Calculated properties

Task: estimate the DFT-r2SCAN result for Ba$_2$Mg$_2$CuAg (space group No. 74).
Answer: density 4.403 g/cm³, mean distance to the nearest neighbour 3.007 Å, lattice constant a 6.422 Å, lattice constant b 6.442 Å, lattice constant c 18.04 Å and mean distance from Cu to its 4 nearest neighbours 2.756 Å

Task: estimate the DFT-HSE06 result for SrLuAuS$_3$ (space group No. 63).
Answer: density 6.873 g/cm³, mean distance to the nearest neighbour 2.599 Å, lattice constant a 3.977 Å, lattice constant b 13.22 Å, lattice constant c 10.22 Å and mean distance from the Lu site to its 6 nearest neighbours 2.760 Å

Task: estimate the DFT-r2SCAN result for HfPb$_2$GeO$_8$ (space group No. 65).
Answer: density 8.841 g/cm³, mean distance to the nearest neighbour 1.992 Å, lattice constant a 6.804 Å, lattice constant b 6.804 Å, lattice constant c 6.439 Å and mean distance from the Pb site to its 6 nearest neighbours 2.159 Å

Task: estimate the DFT-PBEsol result for Y$_3$CoZn$_2$ (space group No. 123).
Answer: density 6.158 g/cm³, mean distance to the nearest neighbour 2.958 Å, lattice constant a 3.425 Å, lattice constant c 10.49 Å and mean distance from the Co site to its 8 nearest neighbours 2.899 Å

Task: estimate the DFT-r2SCAN result for K2HfRuO6 (space group Fm-3m).
Answer: density 5.961 g/cm³, mean distance to the nearest neighbour 2.113 Å, lattice constant a 7.967 Å and mean distance from the Hf site to its 6 nearest neighbours 2.065 Å

Task: estimate the DFT-HSE06 result for InGa4P5 (space group R3m).
Answer: density 4.251 g/cm³, mean distance to the nearest neighbour 2.379 Å, lattice constant a 3.923 Å, lattice constant c 48.22 Å and mean distance from the P site to its 4 nearest neighbours 2.407 Å

Task: estimate the DFT-r2SCAN result for CsI (space group No. 194).
Answer: density 2.922 g/cm³, mean distance to the nearest neighbour 3.833 Å, lattice constant a 6.639 Å, lattice constant c 7.738 Å and shortest distance from Cs to another atom 3.833 Å
Experiment gives CsI (cubic, Pm-3m) a density of 4.51 g/cm³ (298 K).

Q: What does DFT-r2SCAN give for Lu$_2$Zn$_2$AsSbO$_2$ (space group No. 99)?
A: The density is 8.333 g/cm³, the mean distance to the nearest neighbour is 2.398 Å, the lattice constant a is 3.944 Å, the lattice constant c is 9.088 Å and the mean distance from the Lu site to its 4 nearest neighbours is 2.220 Å.

Task: estimate the DFT-r2SCAN result for MgGa2Se4 (space group I-4).
Answer: density 4.444 g/cm³, mean distance to the nearest neighbour 2.443 Å, lattice constant a 5.760 Å, lattice constant c 10.80 Å and mean distance from the Ga site to its 4 nearest neighbours 2.420 Å
As measured, it has a = 5.7, c = 10.726 Å (defect chalcopyrite-like, tetragonal, single crystal, 300 K, single-crystal XRD).

Task: estimate the DFT-PBEsol result for NbMo$_3$Pd$_8$ (space group No. 12).
Answer: density 11.60 g/cm³, mean distance to the nearest neighbour 2.712 Å, lattice constant a 9.115 Å, lattice constant b 8.206 Å, lattice constant c 4.785 Å and β of the conventional cell 99.59 °

Task: estimate the DFT-PBEsol result for W$_2$Pt$_3$ (space group No. 139).
Answer: density 20.96 g/cm³, mean distance to the nearest neighbour 2.718 Å, lattice constant a 2.736 Å, lattice constant c 20.17 Å and mean distance from the W site to its 12 nearest neighbours 2.756 Å

Task: estimate the DFT-r2SCAN result for NaCl-type CsF (biaxial ε$_∥$ = +0.75%, (001) plane).
Answer: density 4.587 g/cm³, mean distance to the nearest neighbour 2.996 Å, shortest distance from F to its first shell of neighbours 2.996 Å, longest distance from F to its first shell of neighbours 3.030 Å and strain normal to the (001) plane -0.369 %
As measured, unstrained CsF (NaCl structure, Fm-3m) has a density of 4.627 g/cm³.

Task: estimate the DFT-r2SCAN result for Ga$_4$AlSb$_2$As$_3$ (space group No. 160).
Answer: density 5.083 g/cm³, mean distance to the nearest neighbour 2.496 Å, lattice constant a 4.150 Å, lattice constant c 50.86 Å and mean distance from the Sb site to its 4 nearest neighbours 2.605 Å

Q: What does DFT-r2SCAN give for SrTiF$_5$ (space group No. 15) (at 6 GPa)?
A: The density is 4.367 g/cm³, the mean distance to the nearest neighbour is 2.004 Å, the shortest distance from Sr to its first shell of neighbours is 2.405 Å, the longest distance from Sr to its first shell of neighbours is 2.602 Å and the change in volume is -24.20 %.

Q: What does DFT-HSE06 give for PbSiN$_2$ (space group No. 122)?
A: The density is 8.111 g/cm³, the mean distance to the nearest neighbour is 1.972 Å, the lattice constant a is 5.389 Å, the lattice constant c is 7.424 Å and the mean distance from the Pb site to its 4 nearest neighbours is 2.654 Å.

Q: What does DFT-r2SCAN give for HfZrV$_2$Sn$_2$ (space group No. 63)?
A: The density is 8.703 g/cm³, the mean distance to the nearest neighbour is 2.793 Å, the lattice constant a is 5.558 Å, the lattice constant b is 15.04 Å, the lattice constant c is 5.558 Å and the mean distance from Hf to its 5 nearest neighbours is 2.880 Å.